Simulation summary

Na2AuBi (space group Cmcm) | GGA-PBEsol | computed band gap: 0.22 eV
Na₂H₄InO₄Br (space group P4/nmm) | SevenNet-l3i5+D3(BJ) (machine-learned potential) | incompressibility: 34 GPa
CaLaFe₄Pb₄ (space group P4/mmm) | PBEsol+SOC | density of states within about 0.2 eV of the Fermi energy: 0.793 states/eV per atom | maximum spin magnetic moment on a single atom: 2.727 Bohr magnetons | largest absolute orbital contribution to an atom's magnetic moment: 0.143 Bohr magnetons
CoSnO₃ (space group R3̄), uniaxially strained by -3% along [0001], zero transverse strain | LDA | net spin moment: 0.60 μB per atom
NaP₃O₈ (space group C2/m) | TPSS | enthalpy of formation: -2.04 eV per atom
ordered ZrPtSn₀.₂₅Ge₀.₂₅Si₀.₅ (space group Pm), uniaxially strained by -2.4% along [001] | PBE0-1/3 | computed min. direct gap: 2.421 eV
monoclinic Cu₂SiS₃, sheared by +5.4% between the [100] and [010] axes | r²SCAN | electron effective mass m*: 0.27 m_0
gray Se, sheared by +4.5% between the [112̄0] and [0001] axes | LDA (remark: doubtful: the result may owe much to the strain of another method's geometry) | computed min. direct gap: 1.340 eV [experiment: unstrained Se (P3221): smallest direct gap 1.95 eV (at an unstated temperature)]
Hg2CdSeTe2 (space group P3m1) | PET-MAD-S 1.6 (machine-learned potential) | modulus of rigidity (Hill average): 11.88 GPa | Hill Young's modulus EH: 32.48 GPa | second-order elastic constant C11: 60.92 GPa | second-order elastic constant C12: 32.30 GPa | second-order elastic constant C13: 28.42 GPa | second-order elastic constant C33: 67.63 GPa
AuCuZn4 (space group C2/m) | GGA-PBEsol | softest optical mode frequency at q = 0 (negative if unstable): 85.55 1/cm
InAl₅N₆ (space group P3m1), (0001) in-plane biaxial strain of -2% | GGA-PBEsol | electron effective mass m*: 0.39 m_0
La₃SeO₃ (space group R3̄) | SevenNet-l3i5 (machine-learned potential) | enthalpy of formation: -3.07 eV per atom
PtNi₇ (space group P6̄m2) | GGA-PBEsol | incompressibility: 233 GPa
orthorhombic tridymite (SiO₂) (space group C222₁), uniaxially strained by -2% along [100] | MS-B86bl | energy relative to the unstrained structure: 1.633 meV per atom | uniaxial stress (tension positive): -1.102 GPa
SrGa₂P₂ (space group P6₃/mmc), at the lattice parameters of SrAl₂P₂ | r²SCAN | onset of the high-absorption region (α ≥ 10/μm): 2.246 eV | optical reflectivity at a wavelength of 589 nm: 36.55 % | index of refraction at 589 nm: 4.038 | extinction coefficient at 589 nm: 0.274 | index of refraction at 193 nm: 1.254 | extinction coefficient at 193 nm: 2.500
Sn5S3Se6Te (space group P3m1) | HSE06 (remark: doubtful: it includes the strain energy of another functional's geometry) | enthalpy of formation: -0.31 eV per atom
Al₈N₄AsP₃ (space group Cm), uniaxially strained by +0.75% along [010] | GGA-PBEsol | energy relative to the unstrained structure: 0.359 meV per atom | uniaxial stress (tension positive): 1.148 GPa
FeMnS₃ (space group P2₁/m) | GGA-PBEsol | enthalpy of formation: -0.58 eV per atom
CoNiAl₃ (space group Imm2), (100) in-plane biaxial strain of +0.5% | LDA | density of states within about 0.2 eV of the Fermi energy: 0.633 states/eV per atom
CrMn3Ni2 (space group Amm2), +1.6% biaxial strain in the (001) plane | PET-OMAD-S (machine-learned potential) | energy relative to the unstrained structure: 5.847 meV per atom | average in-plane stress (tensile positive): 5.564 GPa
Nb₂Mn₂FeAl (space group Cmcm) | GGA-PBEsol | average volume per atom: 13.3 Å^3/atom
CaNiO₂ (space group P4/mmm) | r²SCAN | length of lattice vector a: 3.764 Å | c lattice constant: 3.206 Å | calculated density: 4.780 g/cm³ | mean NN distance: 2.030 Å | minimum first-shell distance around Ca: 2.472 Å | longest Ca–X distance (X = first-shell neighbor): 2.472 Å
Ta3WTi2C6 (space group P-3m1) | r²SCAN | density of states within about 0.4 eV of the Fermi energy: 0.315 states/eV per atom
MgCu2F12 (space group P-4m2), at 1 GPa | r2SCAN+rVV10 | harmonic average of the effective mass of holes over crystal directions: 1.829 m_0